DFT results

[r2SCAN+rVV10] In2S3 (space group I41md): rigidity modulus = 11.8 GPa, modulus of elasticity = 29.9 GPa, Poisson's ratio = 0.27, density = 3.63 g/cm3, bulk modulus = 21.3 GPa, elastic anisotropy index Aᵁ = 1.8 [measured: In2S3 (I41/amd): bulk modulus = 57 GPa (powder, 300 K, synchrotron X-ray diffraction in a diamond anvil cell); In2S3 (β, I41/amd): density = 4.61 g/cm³]
[r2SCAN] monoclinic YNbO4: rigidity modulus = 63.1 GPa, modulus of elasticity = 166 GPa, Poisson's ratio = 0.32, density = 5.53 g/cm3, bulk modulus = 148 GPa, elastic anisotropy index Aᵁ = 0.77 [measured: density = 5.52 g/cm³]
[r2SCAN] MgTaCo2 (space group P4/mmm): rigidity modulus = 80.3 GPa, modulus of elasticity = 196 GPa, Poisson's ratio = 0.22, density = 9.21 g/cm3, bulk modulus = 113 GPa, elastic anisotropy index Aᵁ = 0.15
[r2SCAN] LaRhIrGe2 (space group P4/nmm): rigidity modulus = 50.4 GPa, modulus of elasticity = 136 GPa, Poisson's ratio = 0.35, density = 10.3 g/cm3, bulk modulus = 151 GPa, elastic anisotropy index Aᵁ = 0.14
[r2SCAN] Co3CrN4 (space group I-42m): rigidity modulus = 53.0 GPa, modulus of elasticity = 144 GPa, Poisson's ratio = 0.36, density = 5.92 g/cm3, bulk modulus = 168 GPa, elastic anisotropy index Aᵁ = 1.1
[r2SCAN+U] Cu2NiO4 (space group I41/a): rigidity modulus = 62.0 GPa, modulus of elasticity = 163 GPa, Poisson's ratio = 0.32, density = 6.16 g/cm3, bulk modulus = 148 GPa, elastic anisotropy index Aᵁ = 1.2
[r2SCAN] Ba2Cu2Cd2S5 (space group C2/m): rigidity modulus = 23.5 GPa, modulus of elasticity = 60.8 GPa, Poisson's ratio = 0.30, density = 5.13 g/cm3, bulk modulus = 48.0 GPa, elastic anisotropy index Aᵁ = 0.63
[r2SCAN+rVV10] CuScSb2S5 (space group Cmc21): rigidity modulus = 23.3 GPa, modulus of elasticity = 56.4 GPa, Poisson's ratio = 0.21, density = 4.29 g/cm3, bulk modulus = 26.7 GPa, elastic anisotropy index Aᵁ = 1.6
[r2SCAN] ZrNbFe4 (space group F-43m): rigidity modulus = 87.5 GPa, modulus of elasticity = 220 GPa, Poisson's ratio = 0.26, density = 7.89 g/cm3, bulk modulus = 151 GPa, elastic anisotropy index Aᵁ = 0.05
[r2SCAN] ZnRu2O6 (space group P321): rigidity modulus = 110 GPa, modulus of elasticity = 285 GPa, Poisson's ratio = 0.29, density = 6.58 g/cm3, bulk modulus = 225 GPa, elastic anisotropy index Aᵁ = 0.54
[r2SCAN] PtCuAl2 (space group Fm-3m): rigidity modulus = 45.1 GPa, modulus of elasticity = 124 GPa, Poisson's ratio = 0.38, density = 9.49 g/cm3, bulk modulus = 173 GPa, elastic anisotropy index Aᵁ = 9.1
[r2SCAN] Ti2Pt2GaAl (space group P-6m2): rigidity modulus = 61.5 GPa, modulus of elasticity = 165 GPa, Poisson's ratio = 0.34, density = 10.5 g/cm3, bulk modulus = 165 GPa, elastic anisotropy index Aᵁ = 0.74